Simulation summary

InSiSe$_3$ (P$\bar{3}$1m, trigonal), start: r²SCAN, carriers: electrons
functional: G0W0@r²SCAN, with spin-orbit coupling where it matters, averaged at 300 K, over all directions
mean electron mass by G0W0: 0.15 mₑ

pyrite-type RuS2 (Pa-3)
functional: r²SCAN
hole mass in the heaviest direction: 1.82 mₑ
holes' distance to the next band at their edge: 0.09 eV
holes' least distance to the next band, among the states near their edge: 0.00 eV
distance from the holes' edge to the other spin's: 0.00 eV

CaY2Te4 (P2/m)
functional: HSE06
calculated band gap: 1.22 eV

GaTi$_2$F$_9$ (P$\bar{3}$m1, trigonal)
functional: r²SCAN
remark: the magnetic order is undecided
net moment: 0.17 μB per atom

Ca$_3$BN$_3$ (P4/mmm, tetragonal)
functional: r²SCAN
shear modulus: 31 GPa
Young's modulus: 82 GPa

Zn$_2$TaN$_3$ (Cmc2$_1$, orthorhombic), neutral nitrogen vacancy (VN)
functional: r²SCANh
change of the net moment by a vacancy: 1 μB

Na2Au3Bi5 (Cmc21)
functional: r²SCAN+rVV10
bulk modulus: 55 GPa

Cu$_2$ZnGeSe$_2$S$_2$ (C2, monoclinic)
functional: HSE06
calculated band gap: 1.46 eV
measured: Cu2ZnGeSe2S2 (alloy, I-4): band gap = 1.69 eV (film, external quantum efficiency edge)

La5Te7 (P-1), (12-1) surface
functional: r²SCAN
remark: on (12−1), O next to La, H to La and Te
barrier to splitting adsorbed H2O in r2SCAN: 0.84 eV
transition-state energy for splitting H2O in r2SCAN: -0.022 eV

SrGa$_4$ (I4/mmm, tetragonal), (112) facet
functional: RPBE
remark: relaxed again to a volume 8% larger than its try's
adsorption energy of N by RPBE: 0.33 eV

UCoSn (P-62m), (11-21) surface
functional: r²SCAN
adsorption energy of whole H2O in r2SCAN: -0.77 eV

Sr3CuAu2 (Pnma)
functional: r²SCAN
bulk modulus: 37 GPa

Zr3PdGa3 (C2/m)
functional: r²SCAN, with faces that a learned potential relaxed and DFT didn't
formation energy of a 5 nm particle, from slabs that a learned potential relaxed and DFT didn't: -0.451 eV per atom

calcium titanium trioxide (R$\bar{3}$, rhombohedral)
functional: r²SCAN
energy of formation: -3.40 eV per atom
measured: CaTiO3 (α): formation enthalpy = -1658.5 kJ/mol (298 K)

Sc$_5$Pb$_3$ (P6$_3$/mcm, hexagonal), (10$\bar{1}$0) facet
functional: r²SCAN
surface energy: 1.17 J/m²

CaY$_2$O$_4$ (Fd$\bar{3}$m, cubic)
functional: TASK
calculated band gap: 5.92 eV

zinc-blende CdSe (F-43m), interstitial H
functional: r²SCAN, against HSE06's band edges
formation energy of interstitial H⁺ at the valence-band top: 0.63 eV

Cu$_2$CdSiSe$_3$S (Cm, monoclinic)
functional: r²SCAN+rVV10
net moment: 0.00 μB per atom

NaSmTe$_2$ (R$\bar{3}$m, rhombohedral)
functional: r²SCAN+rVV10
energy of formation: -1.58 eV per atom

Ta3SiC2 (P63/mmc), interstitial I
functional: r²SCAN
remark: with one Si atom pushed out of its site
volume that one added I atom takes up: 20.4 Å³

RbAlO2 (I-42d)
functional: r²SCAN
energy of formation: -2.78 eV per atom

Ag$_4$CdGe$_2$S$_7$ (Cc, monoclinic)
functional: r²SCAN+rVV10
volume: 22.2 Å³ per atom
measured: volume = 22.37 Å³/atom (diffraction)

Y$_{15}$ScZr$_{16}$O$_{56}$ (R$\bar{3}$m, rhombohedral)
functional: r²SCAN
volume: 13.1 Å³ per atom

Li2ReBr6 (R-3)
functional: r²SCAN+rVV10
density: 4.95 g/cm³
energy above competing phases: -37 meV/atom
cohesive energy: 3.26 eV/atom